DFT results

formula  space group  case  lab value  method  cell volume per atom [Å³/atom]
Na2ZnMnO4  P-6m2  -  -  SevenNet-l3i5 (machine-learned potential)  13.3
orthorhombic CaCl2  #58  -  volume 28.09 Å³/atom (diffraction)  DFT (PBE)  29.2
ZrTaWSi6  P2  -1.5% uniaxial strain along [010]  -  PET-MAD-S 1.6 (machine-learned potential)  14.4
WMoSSe3  P3m1  -1% uniaxial strain along [11-20]  -  PBE+D3(BJ)  19.0
CSi2  #12  -  -  DFT-LDA  12.8
alpha-HScO2  -  -  -  MACE-MPA-0 (machine-learned potential)  10.0
PbSn2SeTe2  #156  -  -  PET-OMat-S (machine-learned potential)  32.1
ordered In0.6Al0.4As  #8  +1.5% (001) biaxial strain  -  r2SCAN meta-GGA  26.5